Simulation summary

At the GFN1-xTB (tight binding) level, monoclinic B5 Ga1 N4 P2 (Cm) (P = 2 GPa) shows an atomic volume of 11.1 Å^3/atom.
At the AM05 level, trigonal Al1 K1 O4 Si1 (P31c) (-2% (0001) biaxial strain) shows a directionally averaged hole effective mass (harmonic mean) of 1.908 m_e, an elastic strain energy of 4.371 meV/atom and an avg. in-plane stress (+ = tension) of -2.512 GPa.
According to DFT (PBEsol), rhombohedral Al2 Hf1 O6 Sr1 (R32) has an electron effective mass of 0.64 m_e.
According to SevenNet-l3i5 (machine-learned potential), monoclinic Mo1 W3 (P2/m) (uniaxially strained by +0.75% along [100]) has an atomic volume of 16.2 Å^3/atom.
According to DFT (PBEsol), cubic Ni3 Pt1 (Pm-3m) (lattice fixed to that of MnNi<sub>3</sub>) has a density of states within about 0.2 eV of the Fermi energy of 1.582 states/eV per atom, a spin polarization around the Fermi energy of -49.52 %, a Hill shear modulus of 135.2 GPa, a VRH-averaged elastic modulus E of 358.9 GPa, an elastic stiffness c11 of 454.1 GPa and an elastic stiffness c12 of 293.1 GPa.
At the DFT (PBEsol) level, rutile-type silicon(IV) oxide ([001]–[100] shear strain: +3.6%) shows a calculated band gap of 4.99 eV. As measured, unstrained SiO2 (P42/mnm) has an optical gap of 8.75 eV (single crystal, 290 K, optical absorption threshold).
According to r2SCAN meta-GGA, monoclinic N2 Nb1 Ta1 (Cm) has a D<sub>calc</sub> of 11.55 g/cm³, a mean NN distance of 2.212 Å, a lattice parameter a of 10.68 Å, a lattice constant b of 2.905 Å, a c of 5.812 Å and a conventional unit-cell parameter β of 105.8 deg.
According to revTPSS, rhombohedral Bi1 Fe2 La1 O6 (R3) (FM ordering) (remark: doubtful: it includes the strain energy of another functional's geometry) has an E<sub>f</sub> of -1.78 eV/atom.
At the PET-OMat-S+D3(BJ) (machine-learned potential) level, tetragonal copper zinc tin selenide (I-42m) (-0.75% (100) biaxial strain) shows an elastic strain energy of 0.520 meV/atom and an avg. in-plane stress (+ = tension) of -0.482 GPa.
According to rev-vdW-DF2, h-boron nitride (P6<sub>3</sub>/mmc) (uniaxially strained by +1.6% along [1-100]) has an atomic volume of 9.0 Å^3/atom. When unstrained BN (P63/mmc) is measured, the volume is 9.04 Å³/atom (diffraction).
At the r2SCAN+rVV10 level, MoRu2Al (Fm-3m) shows a bulk modulus K of 268 GPa.
At the DFT (PBEsol) level, Fe2CoNi (P-6m2) (+2% biaxial strain in the (11-20) plane) shows a lattice parameter a of 2.480 Å, a c of 8.276 Å, a D<sub>calc</sub> of 8.798 g/cm³, a mean NN distance of 2.413 Å, a min. Fe–1NN distance of 2.413 Å and a maximum first-shell bond length around iron of 2.532 Å.
At the DFT-LDA level, tetragonal Ag1 Al1 O6 Ti2 (P4/mmm) shows an atomic volume of 10.6 Å^3/atom.
At the DFT (PBEsol) level, orthorhombic Mo1 Nb2 O8 Zr1 (Pmm2) (uniaxially strained by +1.5% along [010]) shows a maximum first-shell bond length around oxygen of 2.582 Å and a strain averaged over the two transverse directions of -0.224 %.
At the DFT (PBE) level, monoclinic Al5 B1 N3 P3 (Cm) shows a density of states within about 0.4 eV of the Fermi energy of 0.048 states/eV per atom.
According to PET-MAD-S 1.6 (machine-learned potential), trigonal Al1 B1 N6 Sc4 (P3m1) has an atomic volume of 12.5 Å^3/atom.